Cd4HgS5 [I-4m2] by r2SCAN => m_h* (harmonic average over directions) 0.330 m_0
Zr2Ge [I4/mcm] by r2SCAN (remark: doubtful: two programs disagree under PBEsol) => electron-phonon resistivity at 300 K 21 μΩ-cm
Cu2CdSnTe3S [Cm] by HISS (remark: doubtful) => electron band mass 0.13 m_0
VIr3 [Pm-3m] by PET-OMAD-S (machine-learned potential) => v_L (polycrystal) 5.641 km/s, polycrystalline transverse sound velocity 3.341 km/s, Debye characteristic temperature from elastic data 461.1 K
inverse Heusler Mn2FeAl [F-43m], in the unit cell of Mn2FeGa by LDA (remark: doubtful) => net magnetization 0.3 μB/atom
tribromoborane (BBr3) [P63/m] by vdW-DF-cx => V/N 27 A^3/atom [measured: volume 30.65 Å³/atom (diffraction)]
CsCl-type TiRu, sheared by +4.5% between the [001] and [110] axes by vdW-DF2 (remark: without LO-TO splitting) => highest Γ-point phonon frequency 212 cm^-1
BaMgGa3 [I-4m2] by r2SCAN => ΔE_f -0.5 eV atom⁻¹